According to PET-OMat-S (machine-learned potential), NaSb (P4/mmm) has a V/N of 26.3 Å³ per atom. Measurements on NaSb (P21/c) find a volume of 29.80 Å³/atom (diffraction).

At the PBEsol level, Cd2HgSe3 (I-4m2) shows a theoretical density of 6.461 g cm⁻³, a mean NN distance of 2.636 Å, an a-axis lattice constant of 4.324 Å, a lattice parameter c of 18.21 Å and a mean Se-site bond distance (CN = 4) of 2.641 Å.

At the PBEsol+SOC level, KLaSn2O6 (P4/mmm) (+2% biaxial strain in the (110) plane) shows an electron band mass of 0.19 m₀.

According to PBEsol, AlGa3O6 (R3) (+1.6% biaxial strain in the (10-10) plane, other dimensions held) has a mean NN distance of 1.924 Å, a smallest first-neighbour distance of oxygen of 1.895 Å and a d_max from O to its first coordination shell of 2.136 Å.

At the GLLB-SC level, ZrSi3O8 (Fmm2) (remark: doubtful) shows a hole effective mass (harmonic mean over directions) of 2.602 m₀.

At the PBEsol level, perovskite SrTaNO2 (+1.2% biaxial strain in the (001) plane) shows a V/N of 13.1 Å³ per atom.

According to PET-OMat-S (machine-learned potential), CoPtNi2 (R-3m) has an elastic stiffness constant C44 of 78.21 GPa, a ν_VRH of 0.300, a polycrystalline longitudinal sound velocity of 5.225 km s⁻¹, a transverse wave speed c_T in a polycrystalline solid of 2.793 km s⁻¹ and a Debye temperature Θ_D from the average sound velocity of 402.2 K.

According to PBE, Mo2GeC (P-4m2) has a theoretical density of 7.121 g cm⁻³, a mean NN distance of 2.134 Å, an a-axis lattice constant of 3.083 Å, a lattice parameter c of 6.786 Å and a mean Mo-site bond distance (CN = 2) of 1.950 Å.

At the PET-OMAD-S (machine-learned potential) level, ScInAlN3 (P3m1) (-1.5% uniaxial strain along [1-100]) shows a V/N of 10.6 Å³ per atom.

At the PBEsol level, MnP-type palladium monosilicide (Pnma) (+1.6% biaxial strain in the (010) plane) shows a V/N of 14.7 Å³ per atom. Experiment gives unstrained PdSi (Pnma) a volume of 14.51 Å³/atom (diffraction).

At the PBEsol level, CuPt-ordered InGaAs2 (+2% biaxial strain in the (0001) plane) shows an a-axis lattice constant of 4.239 Å, a lattice parameter c of 20.19 Å, a theoretical density of 5.301 g cm⁻³, a mean NN distance of 2.517 Å, a smallest first-neighbour distance of gallium of 2.451 Å and a d_max from Ga to its first coordination shell of 2.552 Å.

At the PBE level, SiGe (Cm) shows a smallest first-neighbour distance of silicon of 2.379 Å and a d_max from Si to its first coordination shell of 2.453 Å.